trigonal CaGaGeH (space group P3m1) / RPA on RPBE's orbitals, for r²SCAN's lowest face / surface energy by the RPA 0.72 J/m²
Sn2WO5 (space group P21/c) / HSE06 / calculated least direct gap 3.00 eV / calculated band gap with spin-orbit coupling 2.94 eV
cubic Co2FeSc (space group Fm-3m) / r2SCAN / bulk modulus 143 GPa
orthorhombic Dy3Ga8Ni3 (space group Immm), (100) surface, no spin / r2SCAN / surface energy 1.40 J/m²
rhombohedral N9Sb (space group R-3) / r²SCAN+rVV10 / density 2.94 g/cm³ / energy above competing phases 614 meV/atom / cohesive energy 4.02 eV/atom
monoclinic AgCdInSe3 (space group Cm), (010) surface / r2SCAN (remark: on (010), next to In and Se) / barrier to splitting adsorbed H2 in r2SCAN 0.89 eV / barrier to splitting gaseous H2 in r2SCAN 0.829 eV / energy of H2's fragments side by side in r2SCAN 0.30 eV / transition-state energy for splitting H2 in r2SCAN 0.83 eV
matlockite (PbClF) (space group P4/nmm) / DD-RSH-CAM with spin-orbit coupling / calculated band gap 5.09 eV [expt.: optical gap = 4.59 eV (single crystal, transmission edge)]
PtN2 (space group Pa-3) / HSE06 / complexity factor of the holes in HSE06 8.4 / hole mass in HSE06, in the lightest direction 0.39 mₑ / hole mass in HSE06, in the heaviest direction 0.39 mₑ / least vertical distance from the holes' band to the next, near its edge, in HSE06 0.00 eV / assured complexity factor of the holes in HSE06 8.4 / assured density-of-states mass of the holes in HSE06 1.60 mₑ
Gd2O2Se (space group P-3m1) / r2SCAN / net moment 0.00 μB per atom
KLi2Cu3As2 (space group R-3m) / r2SCAN / shear modulus 19 GPa / Young's modulus 47 GPa
triclinic F12H12HfO4Os (space group P-1) / r²SCAN+rVV10 / calculated band gap 0.87 eV
tetragonal P2Pd7Sn (space group I4/mmm) / r2SCAN / net moment 0.00 μB per atom
hexagonal AgSb3Zr5 (space group P63/mcm) / r2SCAN / net moment 0.00 μB per atom
Ba2LaBiO6 (space group C2/m) / r2SCAN / shear modulus 43 GPa / Young's modulus 115 GPa
tetragonal In3N2Sc7 (space group I4/mmm) / r2SCAN / shear modulus 49 GPa / Young's modulus 126 GPa
monoclinic Ga2O7Si2 (space group P21/c) / r2SCAN / shear modulus 71 GPa / Young's modulus 181 GPa
RaTiO3 (space group R3m) / HSE06 / volume 13.8 Å³ per atom
hexagonal InNTi2 (space group P63/mmc), point defect He_i / r2SCAN / change of the cell's net moment with one He atom added 0.32 μB
rhombohedral As2Li8Se (space group R-3m), (0001) surface / r²SCAN+rVV10 / surface energy 0.46 J/m²
Cs2ZnSnTe4 (space group I-42m), neutral Zn vacancy, Zn-rich / r2SCAN / defect formation energy 2.37 eV
hexagonal AlLu4N3 (space group P63/mmc) / r²SCAN+rVV10 / volume 15.7 Å³ per atom
rhombohedral AlNi3O6 (space group R3), point defect Vac_O^{0}, O-rich / r2SCAN / defect formation energy 2.19 eV
laurionite-type HIOSr / r2SCAN / shear modulus 13 GPa / Young's modulus 33 GPa
hexagonal Ga2Sc (space group P6/mmm) / r2SCAN / volume 17.5 Å³ per atom [expt.: Ga2Sc (Imma): volume = 18.06 Å³/atom (diffraction)]